Simulation summary

monoclinic PtVTe4 (#10) / r²SCAN+rVV10 / density of states within about 0.2 eV of the Fermi level: 0.426 states/eV per atom / spin polarisation near the Fermi level: 24.48 % / largest spin moment on one atom: 1.866 μB
SiC (P3m1) / GFN1-xTB (tight binding) / elastic constant C33: 451.9 GPa / elastic constant C44: 115.4 GPa / Poisson's ratio (Hill average): 0.228 / Vickers hardness (empirical estimate): 20.43 GPa / longitudinal speed of sound in a polycrystal: 11.42 km/s / transverse speed of sound in a polycrystal: 6.775 km/s; vs experiment: SiC (phase not stated): Poisson's ratio = 0.19 (ceramic, sintered), hardness = 2500 kgf/mm², longitudinal speed of sound = 12 km/s (ceramic, 298 K, hot-pressed), transverse speed of sound = 7.2 km/s (ceramic, armour-grade tile, density 3.155 g/cm3, ultrasonic)
Cd3B2Ge3C2 (P-6m2) / SCAN / density of states within about 0.2 eV of the Fermi level: 0.321 states/eV per atom
trigonal In3NPAs (#156) / PET-OMat-S (machine-learned potential) / bulk modulus: 63 GPa
Li5NbO5 (C2/m) / PBEsol / lowest optical phonon at the zone centre (negative if imaginary): 25.68 cm⁻¹
orthorhombic TaLaBa2O6 (#25) / PBEsol / volume: 18 Å³/atom
HfSTe (P3m1) / HSE06 / computed band gap: 0.0 eV
tetragonal SnSi2Ge3 (#119), under biaxial strain of +2% in the (001) plane / PBEsol / lowest optical phonon at the zone centre (negative if imaginary): 59.88 cm⁻¹
anatase HfO2, at 9 GPa / PBEsol / computed band gap: 4.5 eV; vs experiment: HfO2 (phase not stated) at ambient pressure: band gap = 5.8 eV (approximate value)
tetragonal In2CuLiS4 (#82) / PET-OMAD-S (machine-learned potential) / elastic constant C44: 28.84 GPa / Poisson's ratio (Hill average): 0.335 / longitudinal speed of sound in a polycrystal: 4.399 km/s / transverse speed of sound in a polycrystal: 2.193 km/s / elastic Debye temperature: 263.6 K
zinc-blende MgS / PBE / density: 2.029 g/cm³ / mean distance to the nearest neighbour: 2.465 Å / lattice constant a: 5.693 Å / mean distance from the Mg site to its 4 nearest neighbours: 2.465 Å; vs experiment: a = 5.62 Å (zincblende); MgS (Fm-3m): density = 2.68 g/cm³ (pycnometry)
trigonal ZrTe2 (#164), at 2 GPa / PBE+D3(BJ) / lowest optical phonon at the zone centre (negative if imaginary): 104.3 cm⁻¹
wurtzite CdTe (#186), under biaxial strain of -2% in the (0001) plane / PBEsol / hole mass (harmonic mean over directions): 0.167 m_e / energy relative to the unstrained cell: 6.513 meV/atom / mean in-plane stress, positive in tension: -1.545 GPa; vs experiment: unstrained CdTe (F-43m): hole mass = 0.72 m_e
orthorhombic TaScLa2 (#25), using the La2ScV cell parameters / PBE+rVV10L / density of states within about 0.2 eV of the Fermi level: 1.447 states/eV per atom / mean Fermi velocity: 2.308 10⁵ m/s
hexagonal ordered Nb0.5Ta0.5N (#187), under biaxial strain of -0.5% in the (0001) plane / PBE / lattice constant a: 2.961 Å / lattice constant c: 16.84 Å / density: 11.76 g/cm³ / mean distance to the nearest neighbour: 2.207 Å / shortest distance from Ta to its first shell of neighbours: 2.204 Å / longest distance from Ta to its first shell of neighbours: 2.220 Å
In8P3As5 (R3m) / PET-MAD-S 1.6+D3(BJ) (machine-learned potential) / elastic constant C44: 22.54 GPa
orthorhombic TaBiSr2O6 (#25) / PBE (remark: doubtful) / hole mass (harmonic mean over directions): 1.089 m_e
cubic TiO2 (#227), under biaxial strain of -1.5% in the (110) plane / PBEsol / density: 1.845 g/cm³ / mean distance to the nearest neighbour: 1.800 Å / shortest distance from O to its first shell of neighbours: 1.797 Å / longest distance from O to its first shell of neighbours: 1.806 Å / strain normal to the (110) plane: 2.041 %; vs experiment: unstrained TiO2 (phase not stated): density = 4.23 g/cm³ (fully dense)
calcite-type GaBO3, uniaxial [1-100] strain of -1.5% / PBEsol / mean electron effective mass: 0.59 m_e
MgHg2S3 (Pmn21) / LAK / mean electron effective mass: 0.15 m_e
hexagonal MnTe (#194), at 6 GPa / PBE / net magnetic moment: 0.0 μB/atom
tetragonal NbW7 (#115), uniaxial [100] strain of -0.8% / PET-OMat-S (machine-learned potential) / volume: 17 Å³/atom
monoclinic Co4SrBa3O12 (#6), antiferromagnetic order between adjacent (001) planes / PBEsol / density: 6.132 g/cm³ / mean distance to the nearest neighbour: 2.028 Å
rhombohedral SrCdF2I2 (#166) / PBEsol / volume: 27 Å³/atom
monoclinic GeSi11 (#8) / GFN1-xTB (tight binding) / volume: 22 Å³/atom
rhombohedral ZnCdMg2O4 (#166) / MACE-MPA-0 (machine-learned potential) / volume: 11 Å³/atom
Sn2Ge2SeTe3 (Cm), -0.8% uniaxial strain along [001] / PBE (remark: doubtful) / mean electron effective mass: 0.26 m_e
rhombohedral PbAg2Ba (#166) / PBEsol / formation energy: -0.2 eV/atom
cubic Ge3C5 (#215) / PBEsol / hole mass (harmonic mean over directions): 0.532 m_e / shear modulus (Hill average): 183.1 GPa / Young's modulus (Hill average): 430.7 GPa / elastic constant C11: 406.1 GPa / elastic constant C12: 129.3 GPa
cubic ordered Ge0.5Sn2.5N4 (#216), uniaxial [001] strain of +1.5% / SCAN / energy relative to the unstrained cell: 1.800 meV/atom / uniaxial stress, positive in tension: 3.230 GPa
orthorhombic Cs3Cl2Br (#71) / WC (remark: without LO-TO splitting) / highest zone-center phonon frequency: 115 cm-1
α-Ti (P63/mmc), -0.5% biaxial strain in the (0001) plane / MACE-MPA-0 (machine-learned potential) / volume: 17 Å³/atom; vs experiment: unstrained Ti (P63/mmc): volume = 17.66 Å³/atom (diffraction)